When TaP (I4₁md, tetragonal) (uniaxial [100] strain of -1.6%) is calculated with rSCAN, the strain energy per atom is 3.577 meV per atom and the uniaxial stress (tension positive) is -4.629 GPa.
When Zn₂ZrTiO₆ (R3, rhombohedral) is calculated with SevenNet-0 (machine-learned potential), the polycrystalline shear modulus in the Voigt-Reuss-Hill approximation is 40.62 GPa, the aggregate Young's modulus Y (VRH) is 106.3 GPa, the stiffness matrix element C11 is 211.1 GPa, the stiffness matrix element C12 is 107.5 GPa, the stiffness matrix element C13 is 45.73 GPa and the stiffness matrix element C33 is 100.3 GPa.
When a 2D slab of Sb₂OS₂ (uniaxially strained in-plane by +4.8%, normal to a shortest lattice vector) is calculated with DFT (PBEsol), the strain energy per atom is 6.534 meV per atom and the in-plane uniaxial stress (+ tensile, − compressive) is 1.014 N/m.
When CdZn₅S₆ (P3m1, trigonal) ((0001) plane strained biaxially by +3%) is calculated with HSE06@PBE, the calculated minimum direct band gap is 2.508 eV.
When SnZnSe₂ (P4mm, tetragonal) is calculated with MS2, the density of states N(E) averaged over approximately EF ± 0.2 eV is 0.246 states/eV per atom and the average vF is 5.138 10⁵ m/s.
We ran vdW-DF on La3In (P63/mmc) and found that its calculated energy gap is 0.00 eV. Experimentally, La3In (Pm-3m) has a band gap of 0 eV (a metal, no gap).
When Zr₂Fe₂AsI (R3m, rhombohedral) (under +1.2% shear between [11̄00] and [0001]) is calculated with SevenNet-l3i5 (machine-learned potential), the strain energy per atom is 0.298 meV per atom and the shear stress τ is 0.430 GPa.
When CuCo₇O₈ (R3̄m, rhombohedral) (cell parameters taken from LiCo₇O₈) is calculated with AM05, the largest local spin magnetic moment μ_spin is 2.355 μ_B.
We ran DFT (PBE) on Zr2CN (P4/mmm) (-1.2% biaxial strain in the (001) plane) and found that its mean atomic volume is 12.4 Å³/atom.
When MnFe2Pt (Pmm2) (+3% uniaxial strain along [010], other dimensions held) is calculated with revTPSS, the net spin moment is 2.41 μB/atom.
We ran DFT (PBE) on BaSrTi₂O₆ (Fm3̄m, cubic) ((001) plane strained biaxially by +1.2%) (remark: doubtful) and found that its harmonic average of the effective mass of holes over crystal directions is 1.177 m0.
We ran DFT (PBE) on CaCdF₄ (P4/mmm, tetragonal) and found that its mean atomic volume is 13.8 Å³/atom.
We ran DFT-LDA on GeSi₅C₆ (P31m, trigonal) ((101̄0) plane strained biaxially by -0.5%) and found that its mean atomic volume is 10.2 Å³/atom.
We ran PBE+D3(BJ) on AlB₇As₈ (P6̄m2, hexagonal) and found that its harmonic average of the effective mass of holes over crystal directions is 0.377 m0.
When P2O3 (P-3m1) (at 3 GPa) is calculated with DFT (PBE), the unit-cell parameter a is 3.731 Å, the lattice constant c is 4.442 Å, the ρ is 3.409 g cm⁻³, the mean NN distance is 1.790 Å and the mean bond length between the P site and its 7 nearest neighbours is 2.229 Å. Measurements on P2O3 (monoclinic, P21/m) at ambient pressure find a density of 2.13 g/cm³.
We ran DFT-LDA on Li₂ZnO₂ (P2₁/c, monoclinic) and found that its calculated minimum direct band gap is 2.272 eV.
We ran DFT (PBE) on Cu₂CdSnO₄ (C2/m, monoclinic) ((001) biaxial strain, ε∥ = +1.5%, ε⊥ = 0) and found that its strain energy per atom is 5.121 meV per atom and its mean in-plane stress σ∥ (positive = tensile) is 4.232 GPa.
When Pt₃Hg (Pm3̄m, cubic) ((111) plane strained biaxially by +1.6%) is calculated with r2SCAN meta-GGA, the density of states N(E) averaged over approximately EF ± 0.2 eV is 0.925 states/eV per atom, the average vF is 4.083 10⁵ m/s, the strain energy per atom is 3.891 meV per atom and the mean in-plane stress σ∥ (positive = tensile) is 2.438 GPa.
When TaW₂ (Fmmm, orthorhombic) (uniaxial [001] strain of +1.2%) is calculated with MACE-MPA-0 (machine-learned potential), the strain energy per atom is 2.174 meV per atom and the uniaxial stress (tension positive) is 3.451 GPa.
We ran r2SCAN meta-GGA on TlCl (Pm3̄m, cubic) and found that its calculated energy gap is 2.51 eV. In experiments on TlCl (Pm-3m), the band gap is 3.2 eV (cubic).
When Hf₄ZrC₄O (R3m, rhombohedral) is calculated with MACE-MPA-0 (machine-learned potential) (remark: without LO-TO splitting), the highest-frequency Γ mode without LO–TO splitting is 661 cm⁻¹.
When NaS (P6̄2m, hexagonal) (at 6 GPa) is calculated with HSE06@PBE, the calculated energy gap is 1.77 eV.
When a sheet of YCl3 (+0.75% biaxial strain in its plane) is calculated with HSE06@PBE, the ionization potential (IP) is 9.40 eV.
We ran PET-OMAD-S (machine-learned potential) on ZrNbSi₂ (Pmmm, orthorhombic) and found that its softest optical mode frequency at q = 0 (negative if unstable) is -86.67 cm⁻¹.
When TaCrC2 (P-6m2) (at 20 GPa) is calculated with DFT (PBE), the relative volume change is -6.820 %.
We ran DFT (PBE) on L11 PtCo (R-3m) and found that its mean atomic volume is 13.6 Å³/atom. In experiments on PtCo (P4/mmm), the volume is 13.34 Å³/atom (diffraction).
We ran PBE0@PBE on Cd4HfSnO8 (P2/m) (+1% biaxial strain in the (010) plane) and found that its calculated minimum direct band gap is 2.812 eV.
We ran DFT (PBEsol) on Sc₂S₃ (C2/m, monoclinic) ([010] axis strained by +1%, remaining dimensions unchanged) and found that its calculated minimum direct band gap is 1.459 eV. In experiments on unstrained Sc2S3 (Fddd), the band gap is 2.8 eV.
When SnSi₅Ge₆ (Cm, monoclinic) is calculated with r2SCAN meta-GGA, the calculated energy gap is 0.48 eV.
We ran WC on LiMnF₃ (R3̄, rhombohedral) (remark: not the ground state) and found that its calculated energy gap is 2.17 eV.
We ran MACE-MPA-0 (machine-learned potential) on SrSnSe3 (P63mc) and found that its ΔHf is -0.86 eV atom⁻¹.
We ran DFT (PBEsol) on Al₄PAs₃ (Cm, monoclinic) and found that its εs is 11.3.